HSE12s run on Au4Sn2BiSb (I-4m2) finished: theoretical VBM–CBM gap = 0.0 eV
PBEsol+DMFT run on MgMnMo2O8 (P2), +1% equibiaxial strain in (010) finished: theoretical VBM–CBM gap = 2.3 eV
DFT-HSE06 run on PtNiF2 (R-3m), +3.6% equibiaxial strain in (0001) finished: theoretical VBM–CBM gap = 0.0 eV
GW (G0W0@HSE06) run on ordered Ba0.5Sr0.5O2 (C2/m), pressurized to 12 GPa finished: theoretical VBM–CBM gap = 5.1 eV
rSCAN run on PbGeP2 (I-42d) (remark: doubtful: the gap is so narrow that the bands may be crossed or inverted) finished: theoretical VBM–CBM gap = 0.1 eV
DFT-HSE06 run on Zr2Te (P63/mmc) finished: theoretical VBM–CBM gap = 0.0 eV
HSEsol run on TiBr2I2 (Cmmm) finished: theoretical VBM–CBM gap = 1.1 eV
DFT (LDA) run on cubic perovskite thallium manganese chloride finished: theoretical VBM–CBM gap = 2.1 eV
HISS run on CoCu3 (Cmcm), up-up-down-down spin configuration finished: theoretical VBM–CBM gap = 0.0 eV
revTPSS run on Bi2Te3O10 (C2/c) finished: theoretical VBM–CBM gap = 2.8 eV
MS1 run on Mo3Co2Cu3 (R32) finished: theoretical VBM–CBM gap = 0.0 eV
r²SCAN+D3(BJ) run on Al6Se5S (P3m1), -3% equibiaxial strain in (0001) finished: theoretical VBM–CBM gap = 1.8 eV
DFT-PBEsol run on magnesium zirconate (P4mm), with the lattice vectors of MgTiO3 finished: theoretical VBM–CBM gap = 1.9 eV
DFT-r2SCAN run on Ca2CrO4 (I4/mmm), opposite spins on successive (101) layers finished: theoretical VBM–CBM gap = 0.0 eV
DFT-PBEsol run on Cd3Zn5S4Se4 (P3m1) finished: theoretical VBM–CBM gap = 0.7 eV
DFT-HSE06 run on ordered Cd0.25Zn0.75O (P-4m2), -1.5% equibiaxial strain in (001) finished: theoretical VBM–CBM gap = 1.8 eV [measured: Cd0.25Zn0.75O (alloy, P63mc): band gap = 2.46 eV (film, near-band-edge luminescence)]
DFT (LDA) run on C5H5NTe3 (P-1), -1.2% equibiaxial strain in (001) finished: theoretical VBM–CBM gap = 0.2 eV
HSE06+D3 run on Ga5Al3TeSe7 (P3m1), pressurized to 3 GPa finished: theoretical VBM–CBM gap = 0.9 eV
revPBE0 run on Ga2AlB2As5 (P1), Cm ordering, 42% unlike pairs finished: theoretical VBM–CBM gap = 2.0 eV
DFT-r2SCAN run on CsRbMgI4 (Cmcm) finished: theoretical VBM–CBM gap = 3.2 eV
vdW-DF2 run on MnNi10 (C2/m) finished: theoretical VBM–CBM gap = 0.0 eV
DFT-HSE06 run on KGaGeO4 (I-4), I-4 ordering, 100% unlike pairs finished: theoretical VBM–CBM gap = 5.4 eV
GW (G0W0@PBEsol) run on In3GaAl3P7 (R3m) finished: theoretical VBM–CBM gap = 1.8 eV
HISS run on C22H4F8O2 (P-1), pressurized to 2 GPa finished: theoretical VBM–CBM gap = 2.6 eV
DFT-PBEsol run on ZrCo6Ge4Si2 (P-6m2), +2% biaxial strain in the (0001) plane finished: theoretical VBM–CBM gap = 0.0 eV
GLLB-SC run on titanite-type CaGe2O5 (C2/c) finished: theoretical VBM–CBM gap = 5.2 eV
GLLB-SC run on xenon (P63/mmc), pressurized to 6 GPa finished: theoretical VBM–CBM gap = 9.6 eV [measured: Xe (solid) at ambient pressure: band gap = 9.28 eV (ionization to conduction band bottom)]
DFT-HSE06 run on Cs4Rb4ZnHgBi4 (C2/m), at 1 GPa finished: theoretical VBM–CBM gap = 1.0 eV
DFT-HSE06 run on zinc-blende ZnSe finished: theoretical VBM–CBM gap = 2.5 eV [measured: band gap = 2.58 eV (sphalerite, at Γ)]
vdW-DF-cx run on VMoNi4 (Pmmn) finished: theoretical VBM–CBM gap = 0.0 eV
DFT-HSE06 run on HfPdSb (P-62m), -0.5% equibiaxial strain in (0001) finished: theoretical VBM–CBM gap = 0.0 eV
rev-vdW-DF2 run on Nb2VSe4Te2 (P3m1) finished: theoretical VBM–CBM gap = 0.0 eV